With DFT-PBEsol, we obtain for MnS (space group R-3m) a unit-cell parameter a of 3.579 angstrom and a lattice constant c of 8.652 angstrom.

Calculations on langasite-type Sr₃Al₃Si₂TaO₁₄ with DFT-PBEsol yield a unit-cell parameter a of 8.199 angstrom and a lattice constant c of 5.004 angstrom.

With DFT-r2SCAN, we obtain for substitutional Ge on the Si site (GeSi) in α-strontium disilicide (1 of 16 replaced) a unit-cell parameter a of 6.556 angstrom, an average of the 3 shortest interatomic distances from the doping site of 2.460 angstrom and an atomic volume change ΔΩ/Ω0 of 0.576 %.

With DFT-PBE, we obtain for Si substituting for P in Ga2PSb (space group P-4m2) (1 in 8) a unit-cell parameter a of 4.134 angstrom, a lattice constant c of 5.905 angstrom, an average of the 4 shortest interatomic distances from the doping site of 2.446 angstrom and an atomic volume change ΔΩ/Ω0 of 0.139 %.

Calculations on substitutional Mo on the W site (MoW) in IrWO₅ (space group Amm2) (1 of 4 replaced) with DFT-PBE yield a unit-cell parameter a of 3.784 angstrom, a length of lattice vector b of 3.949 angstrom, a lattice constant c of 12.46 angstrom, an average of the 6 shortest interatomic distances from the doping site of 1.954 angstrom and an atomic volume change ΔΩ/Ω0 of -0.087 %.

When Mo3Ga (Pm-3n) is measured, a = 4.945 Å (A15). With DFT-PBEsol, we obtain for A15 Mo₃Ga a unit-cell parameter a of 4.915 angstrom.

With DFT-PBEsol, we obtain for Al substituting for Co in MnCoB4 (space group Pmm2) (1 in 4) a unit-cell parameter a of 2.787 angstrom, a length of lattice vector b of 4.413 angstrom, a lattice constant c of 3.795 angstrom, an average of the 8 shortest interatomic distances from the doping site of 2.168 angstrom and an atomic volume change ΔΩ/Ω0 of 2.334 %.

With DFT-PBEsol, we obtain for Ti substituting for Ta in TaWN2 (space group Pmm2) (1 in 8) a unit-cell parameter a of 2.847 angstrom, a length of lattice vector b of 2.885 angstrom, a lattice constant c of 4.990 angstrom, an average of the 6 shortest interatomic distances from the doping site of 2.186 angstrom and an atomic volume change ΔΩ/Ω0 of -0.777 %.

With DFT-PBEsol, we obtain for MgYRu (space group Cmcm) a unit-cell parameter a of 5.845 angstrom, a length of lattice vector b of 9.071 angstrom, a lattice constant c of 8.864 angstrom, a volumetric mass density of 6.056 g/cm^3, a nearest-neighbor distance averaged over all atoms of 2.755 angstrom and a smallest interatomic separation of 2.678 angstrom.

Calculations on a sheet of TaWMoS6 with DFT-PBEsol yield a unit-cell parameter a of 3.212 angstrom, a length of lattice vector b of 16.68 angstrom and a vertical height h between the lowest and highest atoms of 3.119 angstrom.

Measurements on Cd2SnO4 (Pbam) find a = 5.546, b = 9.888, c = 3.193 Å (diffraction, on the paper's own axes). With DFT-PBEsol, we obtain for Cd2SnO4 (space group Pbam) a unit-cell parameter a of 5.589 angstrom, a length of lattice vector b of 9.953 angstrom, a lattice constant c of 3.207 angstrom, a volumetric mass density of 7.587 g/cm^3, a nearest-neighbor distance averaged over all atoms of 2.136 angstrom and a smallest interatomic separation of 2.063 angstrom.

With DFT-PBEsol, we obtain for BGaAlSb₃ (space group P3m1) a unit-cell parameter a of 4.125 angstrom, a lattice constant c of 10.26 angstrom, a volumetric mass density of 5.191 g/cm^3, a nearest-neighbor distance averaged over all atoms of 2.466 angstrom and a smallest interatomic separation of 2.277 angstrom.

Experimentally, ZnGeN2 (Pna21) has a = 5.454, b = 6.441, c = 5.194 Å (diffraction, on the paper's own axes). With DFT-PBE, we obtain for orthorhombic zinc germanium nitride (space group Pna2₁) a unit-cell parameter a of 5.507 angstrom, a length of lattice vector b of 6.490 angstrom, a lattice constant c of 5.246 angstrom, a volumetric mass density of 5.882 g/cm^3, a nearest-neighbor distance averaged over all atoms of 1.919 angstrom and a smallest interatomic separation of 1.873 angstrom.

With DFT-r2SCAN, we obtain for Ta substituting for Mo (next to 8 Mo) in Mo3Re (space group P4/mmm) (16.7% Ta) a unit-cell parameter a of 4.463 angstrom, a lattice constant c of 3.152 angstrom, an average of the 8 shortest interatomic distances from the doping site of 2.732 angstrom and an atomic volume change ΔΩ/Ω0 of 1.533 %.

Calculations on CsReO₄ (cesium perrhenate) (space group Fddd) with DFT-PBEsol yield a unit-cell parameter a of 8.350 angstrom, a length of lattice vector b of 8.357 angstrom and a lattice constant c of 14.65 angstrom.

Measurements on YNi2Ge2 (I4/mmm) find a = 4.043, c = 9.763 Å (CeAl2Ga2 type). With DFT-PBE, we obtain for YNi₂Ge₂ (space group I4/mmm) a unit-cell parameter a of 4.073 angstrom, a lattice constant c of 9.816 angstrom, a volumetric mass density of 7.170 g/cm^3, a nearest-neighbor distance averaged over all atoms of 2.516 angstrom and a smallest interatomic separation of 2.358 angstrom.